Simulation summary

Task: estimate the N12-SX result for SnMgSe$_2$ in No. 164.
Answer: calculated bandgap 0.68 eV

Q: What does HSE12s give for AlCuNiTi in No. 216?
A: The density of electronic states g(E) within roughly 0.2 eV on either side of the Fermi level is 0.343 states/eV per atom, the average Fermi velocity is 4.530 10⁵ m/s, the isotropic shear modulus μ (Hill approximation) is 72.72 GPa, the modulus of elasticity (Hill average) is 189.5 GPa, the elastic stiffness constant C$_{11}$ is 214.2 GPa and the elastic stiffness constant C$_{12}$ is 133.2 GPa.

Q: What does DFT-LDA give for rocksalt gallium(III) antimonide?
A: The density of electronic states g(E) within roughly 0.2 eV on either side of the Fermi level is 0.543 states/eV per atom, the average Fermi velocity is 11.84 10⁵ m/s and the energy difference ΔE with respect to the zincblende phase is 156.8 meV per atom.

When GaN (P63mc) is measured, the formation enthalpy is -37.7 kcal/mol (standard heat of formation extracted from N2 equilibrium pressure curve, equilibrium N2 pressure).
Q: What does DFT-LDA give for gallium mononitride in No. 136?
A: The E$_{form}$ is -0.65 eV/atom.

In the lab, unstrained BiO2 (C2/c) shows a volume of 13.98 Å³/atom (diffraction).
Q: What does PET-OMat-S (machine-learned potential) give for BiO2 in C2/c (-1.6% uniaxial strain along [100])?
A: The mean atomic volume is 14.8 Å³/atom.

Task: estimate the MACE-MPA-0 (machine-learned potential) result for CrCu3TeSe3 in R3m.
Answer: bulk modulus B 25 GPa

Task: estimate the HSE result for Mo$_2$TiSiC$_4$ in No. 156.
Answer: mean atomic volume 11.9 Å³/atom

Q: What does SevenNet-l3i5 (machine-learned potential) give for InScEr$_2$O in No. 123?
A: The elastic stiffness constant C$_{44}$ is 45.97 GPa, the VRH Poisson's ratio is 0.340, the longitudinal wave velocity of the polycrystalline aggregate is 4.347 km/s, the S-wave velocity of the polycrystalline material is 2.142 km/s and the θ$_D$ from elastic constants is 262.6 K.

Task: estimate the vdW-DF2 result for AlAuLa in No. 12.
Answer: density of electronic states g(E) within roughly 0.2 eV on either side of the Fermi level 0.625 states/eV per atom

Q: What does GGA-PBEsol give for Co$_2$Mo$_2$W in No. 107?
A: The density of electronic states g(E) within roughly 0.4 eV on either side of the Fermi level is 1.043 states/eV per atom, the spin polarization near the Fermi level is -30.38 % and the highest spin moment of any atom is 0.839 Bohr magnetons.

Experimentally, ZnSiO3 (ilmenite, R-3) has a density of 5.253 g/cm³ (X-ray density, powder X-ray diffraction).
Task: estimate the r²SCAN result for zinc metasilicate in No. 161.
Answer: calculated density 5.612 g cm⁻³, ⟨d$_{NN}$⟩ 1.817 Å, a-axis lattice constant 4.845 Å, cell parameter along the c axis 12.36 Å and Si–neighbour distance averaged over the 6 closest atoms 1.803 Å

Q: What does PBE0 give for KNCO in R3m?
A: The calculated min. direct gap is 6.769 eV.

Task: estimate the r²SCAN result for Co$_3$Si$_2$ in No. 166.
Answer: lowest zone-center optical phonon frequency (negative if imaginary) 134.9 1/cm

Q: What does GGA-PBEsol give for Sn$_3$ZnPb$_2$Se$_6$ in No. 12 (remark: doubtful)?
A: The electron band mass is 0.14 m_0.

Task: estimate the r²SCAN+rVV10 result for BaYPt2 in Amm2.
Answer: density of electronic states g(E) within roughly 0.2 eV on either side of the Fermi level 0.453 states/eV per atom and average Fermi velocity 4.934 10⁵ m/s

Task: estimate the MS-PBEl result for Pb$_4$S$_2$SeTe in No. 99 (uniaxial strain ∥ [100]: +1.5%).
Answer: calculated bandgap 0.41 eV